{"compound": "polar Pca2₁ phase of Hf0.5Zr0.5O2 with 12.5 cat.% Dy and compensating vacancies on 3.12% of O sites", "system": "fully relaxed, one Hf14Zr14Dy4O62 special quasirandom structure (SQS), single-domain, x_1 along the long axis and x_3 along P, with P referenced to fluorite", "method": "r²SCAN", "remark": "not checked against measurements", "piezoelectric coefficient e31 [C m⁻²]": -0.28, "piezoelectric coefficient e32 [C m⁻²]": -1.10, "piezoelectric coefficient e15 [C m⁻²]": 0.16, "piezoelectric coefficient e24 [C m⁻²]": 0.71}
{"compound": "CH3C(CH2)CH3/RuAl(100) (Al-terminated)", "method": "r2SCAN+rVV10//rev-vdW-DF2", "remark": "the same calculation in rev-vdW-DF2 missed its lab check", "ΔE_ads (negative for stable adsorption) [eV]": -0.66, "formation energy referenced to gas-phase CH4 and H2 [eV]": 3.04}
{"compound": "vanadium on Hf's site beside a vacancy of S in free-standing monolayer 1T-HfS2", "method": "rev-vdW-DF2", "remark": "a lower bound, as the guest's own compounds aren't counted; not checked against measurements", "formation energy in charge state 0, Hf-rich conditions, with V in equilibrium with bcc V [eV]": 2.52, "formation energy in charge state 0, S-rich conditions, with V in equilibrium with bcc V [eV]": 0.16}
{"compound": "Ga dangling bond with two As and one O back-bond near the Al2O3/cation-terminated In0.5Ga0.5As(001) interface", "system": "0.5 Å into the In0.5Ga0.5As from interface 2, the lower cation-terminated (001) face of In0.5Ga0.5As against Al2O3, total charge 0, reaction: Ga• + HCl → Ga-Cl + H", "method": "HSE06", "remark": "one path at one site in one model; the dangling bond's spin starts on another atom; the released atom ends up bonded, not free; not checked against measurements", "EIS − E(DB⁰) − E(HCl, gas) [eV]": 0.29, "apparent activation energy relative to the separated neutral dangling bond and gas-phase HCl [eV]": 0.42, "ΔE of reaction, isolated reactants to isolated products [eV]": 0.70}
{"compound": "aqueous-phase scission of the silicon–oxygen bond in Si(OSiH3)(OH)F-OSiH3 (a molecular model for SiO2) by the F⁻ ion", "system": "explicit solvation by 3 further H2O, 1 mol dm⁻³ etchant, by an associative mechanism", "method": "ωB97M-V/C-PCM//B3LYP-D4", "remark": "this method missed its lab check; the change with temperature is unreliable", "common logarithm of the transition-state theory (TST) rate per bond per second in 1 molar etchant at 80 °C": 1.8}
{"compound": "lone Ru ad-atom on Mo(110)", "method": "RPBE", "remark": "the same calculation in r2SCAN+rVV10 missed its lab check on barriers", "surface migration energy by the hopping mechanism, easiest direction [eV]": 0.684}
{"compound": "Co(cyclo[CCHCHCHCH]) adsorbed on Co/Si-terminated CoSi(100) precovered with 15.4 Si per nm²", "system": "slab cell with a surface area of 1.17 nm²", "method": "rev-vdW-DF2", "remark": "the surface itself rearranges", "net QTAIM charge on the adsorbate [e]": -0.92, "ΔΦ (after minus before adsorption) [eV]": -0.56, "highest adsorbate normal-mode frequency (harmonic approximation) [cm⁻¹]": 3147}
{"compound": "polar orthorhombic (Pca21) ZrO2 with Sr on 6.25% of the cation sites and compensating vacancies on 3.12% of the O sites", "system": "(111) film at -2% biaxial strain, one quasi-random Zr30Sr2O62 cell, single domain, axis 1 the long one and 3 along the polarization as counted from fluorite", "method": "r²SCAN", "remark": "not checked against measurements", "elastic tensor component C44 [GPa]": 76, "elastic tensor component C55 [GPa]": 69, "elastic tensor component C66 [GPa]": 89}
{"compound": "reaction C2* → 2 C* on Si-terminated IrSi(011) (axes b < a < c)", "method": "r2SCAN+rVV10//rev-vdW-DF2", "remark": "not checked against measurements", "ΔrE for separately adsorbed species [eV]": 1.22}
{"compound": "gas-phase reaction ScMe3 → ScMe2 + Me", "method": "a collision-limit estimate on ωB97M(2)//PBE0-D3(BJ)", "remark": "not checked against measurements", "maximum possible log10 k∞ at 200 °C, k∞ in s⁻¹": -14.4, "maximum possible log10 k∞ at 300 °C, k∞ in s⁻¹": -8.9, "maximum possible log10 k∞ at 400 °C, k∞ in s⁻¹": -5.1}
{"compound": "interstitial oxygen near the interface between amorphous HfO2 and the underlying amorphous InGaZn4O7", "system": "3.3 Å into the amorphous InGaZn4O7 from interface 1, bonded to 1 O + 2 Zn at charge 0, bonded to 1 Hf + 3 Zn at charge -2", "method": "HISS", "remark": "one site in one model; a metastable level in HSE06; includes a wider rearrangement of the stack; the defect moves or rebonds away from this site; its depth differs with its charge; the same calculation in HSE06 missed its lab check", "Fermi level above the amorphous InGaZn4O7 VBM at which charge states 0 and -1 have equal formation energy [eV]": 2.31}
{"compound": "adsorbed TiCl on the Al-terminated γ-TiAl(110) surface", "method": "r2SCAN+rVV10//rev-vdW-DF2", "remark": "the same calculation in rev-vdW-DF2 missed its lab check; the energy of spin polarization is rev-vdW-DF2's; the slab's lower magnetic state isn't used", "energy of formation from Ti(s), HCl(g) and H2(g) [eV]": -1.76}
{"compound": "a free-standing (001) film of 6 cation layers cut from polar orthorhombic (Pca21) ZrO2", "system": "polar axis c, 1×2 cell, with 1 × (F⁻ added on the positive face and O replaced by F on the negative face) per 53 Å² cell", "method": "r2SCAN+rVV10", "remark": "not checked against measurements", "out-of-plane distance between metal-ion layers 1 and 2, numbered from the positively poled face [Å]": 2.482, "out-of-plane distance between metal-ion layers 2 and 3, numbered from the positively poled face [Å]": 2.588, "out-of-plane distance between metal-ion layers 3 and 4, numbered from the positively poled face [Å]": 2.550, "out-of-plane distance between metal-ion layers 4 and 5, numbered from the positively poled face [Å]": 2.589, "out-of-plane distance between metal-ion layers 5 and 6, numbered from the positively poled face [Å]": 2.555}
{"compound": "α-cristobalite SiO2(101) with 4.9 single silanols per nm²", "system": "reaction O-H* + SiH(NMe2)3 → O-Si(NMe2)3* + H2 (first ligand exchange), 1.63 nm² cell", "method": "transition-state theory on HSE06-D3(BJ)//r2SCAN+rVV10", "remark": "r2SCAN+rVV10 missed its lab check on barriers", "log k (base 10, s⁻¹) referenced to the adsorbed state, T = 100 °C": -11.5, "log k (base 10, s⁻¹) referenced to the adsorbed state, T = 200 °C": -6.3, "log k (base 10, s⁻¹) referenced to the adsorbed state, T = 300 °C": -2.9, "log k (base 10, s⁻¹) referenced to the adsorbed state, T = 400 °C": -0.5}
{"compound": "amorphous-phase AlF3", "system": "reaction Al* + 3 F* + 2 Hacac(g) → Al vacancy + AlF(acac)2(g) + 2 HF(g) at a top Al atom (originally bonded to 5 F), 1.39 nm² slab cell", "method": "r2SCAN+rVV10", "remark": "this method missed its lab check on which materials etch; one site of one small amorphous model", "overall reaction energy, normalised to the number of atoms removed [eV]": 3.28}
{"compound": "gaseous MnCl2", "system": "name: manganese dichloride", "method": "binary-encounter-Bethe (BEB) theory on Hartree-Fock orbitals with an ωB97M-V threshold", "remark": "not checked against measurements; its ionization threshold is unsure; Hartree-Fock's electronic state may differ from DFT's", "electron-impact total ionization cross section (TICS) at 12 eV [Å²]": 0.0950, "electron-impact total ionization cross section (TICS) at 15 eV [Å²]": 1.39, "electron-impact total ionization cross section (TICS) at 20 eV [Å²]": 3.73, "electron-impact total ionization cross section (TICS) at 30 eV [Å²]": 6.67, "electron-impact total ionization cross section (TICS) at 50 eV [Å²]": 8.98, "electron-impact total ionization cross section (TICS) at 70 eV [Å²]": 9.40}
{"compound": "Si0.5Ge0.5(100)-(2×1), one H per dimer atom, with 2.4 HCl nm⁻² adsorbed", "system": "1.23 nm² slab cell", "method": "rev-vdW-DF2//r2SCAN+rVV10", "remark": "a rebuilt layer, which a real surface needn't reach; one random arrangement of the alloy; r2SCAN+rVV10 missed its lab check on level shifts", "vacuum-level shift ΔE_vac from the unmodified surface, with the slab-interior potential as reference [eV]": 0.31}
{"compound": "bare Rh(111) surface", "system": "C atom (in C6H18N3Si; bonded to 3 H and N; C-N 1.47 Å; one of 5 alike) of reacted SiH(NMe2)3 (split into C6H18N3Si (on Rh) and H (on Rh)), at a coverage of 1.01/nm²", "method": "PBEsol ΔSCF on r2SCAN+rVV10 geometries", "remark": "its lab check passed, but had no case like this; other products may be lower", "C 1s core-level binding energy relative to EF (calibrated against one experimental peak) [eV]": 285.38}
{"compound": "clean monoclinic HfO2(001)", "system": "ordered monolayer of the thiol C11H24OS (R-SH → RS* + H*, R = 11-hydroxyundecyl, H* on a surface anion), coverage 3.79 molecules nm⁻², 1 per surface cell", "method": "rev-vdW-DF2", "number of gauche torsions along the tails, Ng [per cell]": 0, "⟨N_bonds⟩ (molecule–surface) [per molecule]": 2, "average length of the bonds between the molecule's sulfur and surface hafnium [Å]": 2.79}
{"compound": "orthorhombic La3Ni3Zn", "space_group": "Cmcm", "system": "r2SCAN-optimized geometry with lattice parameters a < b < c", "method": "LAK", "Sharvin conductance per unit area through the (111) plane [×10¹⁵ S/m²]": 0.419}
{"compound": "Mo in place of one Si atom 0.5 Å below the Si-terminated tetragonal MoSi2(112) surface", "method": "rev-vdW-DF2", "remark": "this method missed its lab check on pure metals; metastable, as a structure with a displaced host atom lies lower", "formation energy of substitutional Mo on the Si site (referenced to the elemental solids) [eV]": 1.78, "ΔE_seg (this site minus the equivalent site at 4.4 Å depth) [eV]": -0.45}
{"compound": "cubic ScNi", "space_group": "Pm-3m", "method": "RPBE", "lattice parameter along the a axis [Å]": 3.203, "experiment": "a = 3.171 Å (polycrystal, X-ray diffraction)"}
{"compound": "HF2⁻ attack on Si(GeH3)F2–H (molecular model of SiGe) in water with rupture of the Si–H bond", "system": "explicit solvation by 3 further H2O, 1 mol dm⁻³ etchant, by an associative mechanism", "method": "ωB97M-V/C-PCM//B3LYP-D4", "remark": "this method missed its lab check", "Gibbs free energy of the reactant complex relative to the separated reactants at 25 °C [kJ mol⁻¹]": 26.0, "free energy of intermediate 1 (adduct) at 25 °C with respect to the separated reactants [kJ mol⁻¹]": -0.8, "ΔG(separated reactants → TS2) for Si–F bond formation with transfer of H at 25 °C [kJ mol⁻¹]": 25.3, "ΔG(IM2) relative to isolated reactants (adduct, T = 25 °C) [kJ mol⁻¹]": 24.9, "Gibbs energy of the third transition state relative to the separated reactants (Si-H breaks and H transfer, 25 °C) [kJ/mol]": 28.1, "Gibbs free energy of the product complex relative to the separated reactants at 25 °C [kJ mol⁻¹]": -116.1}
{"compound": "CH3CH(CH3)NCCH3/CoSi2(111) (Si-terminated)", "method": "optB88-vdW//rev-vdW-DF2", "remark": "the same calculation in rev-vdW-DF2 missed its lab check", "E_form (ref. CH4(g), NH3(g), H2(g)) [eV]": 3.17}
{"compound": "c-Si", "system": "vacancy (Vac_Si), charge -1, spin 1/2, about C2v symmetry, nucleus: Si with 3 Si at 2.35 to 2.40 Å, with the most spin, mean of 2 alike", "method": "DD-PBE0 on HSE06 geometries", "remark": "not the lowest state that a search found; the ground state is unsure", "atomic spin population (Voronoi partitioning) [electrons]": 0.238}
{"compound": "interstitial Pd in amorphous WN", "system": "relaxed from the largest voids, site-averaged", "method": "PBEsol on r2SCAN geometries", "remark": "the same calculation in r2SCAN missed its lab check; a learned potential made the glass; the glass settled further at some sites; other atoms move most in some hops; single hops understate the barrier to diffusion", "lowest barrier for a single hop [eV]": 1.48, "E_sol at the saddle point of the easiest hop, referenced to bulk Pd [eV]": 2.02}
{"compound": "glassy phosphosilicate network of composition Si32P4O74 with 0.125 P atoms per Si", "system": "reaction P-O + HCl → P-Cl + H-O of one molecule with one P-O bond, at a single typical bond 1.57 Å long, where the attacked phosphorus has 4 P–O bonds and the leaving oxygen has 1 O–P and 1 O–Si bonds 134° apart", "method": "r2SCAN on r2SCAN+rVV10 geometries", "remark": "barely checked against measurements; the glass is a bond-switching model; probably about 0.2 eV too low, to judge by coupled cluster on molecules", "reaction barrier measured from the free molecule and the empty glass [eV]": 2.44, "E_act with respect to the molecule's most favorable state next to the bond [eV]": 2.62}
{"compound": "reaction Co(Me-amd)* + H* → Co* + HMe-amd* on Al/Co-terminated CoAl(110)", "system": "HMe-amd: N,N'-dimethylacetamidine, Me-amd: N,N'-dimethylacetamidinate", "method": "harmonic transition-state theory on RPBE//rev-vdW-DF2", "remark": "may include the slab's own magnetism; the program warned about an electronic state", "log10 of the forward rate constant in site⁻¹ s⁻¹ at 200 °C and unit coverages": -0.1, "log10 of the forward rate constant in site⁻¹ s⁻¹ at 300 °C and unit coverages": 2.3, "log10 of the forward rate constant in site⁻¹ s⁻¹ at 400 °C and unit coverages": 4.0, "log10 of the reverse rate constant in s⁻¹ at 300 °C, per site at unit coverages": 8.2}
{"compound": "the reaction Ru(cyclo[CCHCHCHCHCH])* → Ru* + cyclo[CCHCHCHCHCH]* on Ru(10-11)", "method": "harmonic transition-state theory on r2SCAN+rVV10//rev-vdW-DF2", "remark": "the same calculation in rev-vdW-DF2 missed its lab check on barriers", "log10 of the forward rate coefficient in s⁻¹ at 200 °C": 7.7, "log10 of the forward rate coefficient in s⁻¹ at 300 °C": 8.7, "log10 of the forward rate coefficient in s⁻¹ at 400 °C": 9.4, "log10 of the reverse rate constant in s⁻¹ at 300 °C, per site at unit coverages": 7.0}
{"compound": "polar orthorhombic (Pca21) ZrO2 with Gd on 12.5% of the cation sites, Ti on 6.25% of the cation sites and compensating vacancies on 3.12% of the O sites", "system": "stress-free, one quasi-random Zr26Gd4Ti2O62 cell, uniform polarization reversal with oxygen crossing the cation planes, through Pbcm", "method": "r2SCAN+rVV10", "remark": "not checked against measurements; the polar phase is strongly distorted", "polarisation switching barrier [meV per formula unit]": 132.7, "energy of the polarization-reversed state with respect to the starting state, for a fixed dopant arrangement [meV per formula unit]": 45.0, "spontaneous polarisation along c, taken as half the switched charge [μC/cm2]": 69.8}
{"compound": "gas-phase ion-pair formation e⁻ + BeMe2 → BeMe⁺ + CH3⁻ + e⁻", "method": "B2GP-PLYP-D3(BJ)//ωB97X-D3(BJ)", "remark": "not checked against measurements", "0 K thermochemical threshold energy [eV]": 11.78}
{"compound": "a single Mo adatom on W(110) with Pb in a quarter of its top layer", "method": "r2SCAN+rVV10", "remark": "the adatom is metastable, as it's lower once it enters or rearranges the surface; the added element's arrangement is assumed", "minimum adatom–W distance in the ground-state adsorption geometry [Å]": 2.48, "height above the topmost atom of the clean surface at the most stable adsorption site [Å]": 1.00, "net Bader charge at the lowest-energy adsorption site [e]": -0.10, "unsigned Hirshfeld spin moment of the adatom in its ground-state adsorption site [Bohr magnetons]": 0.00}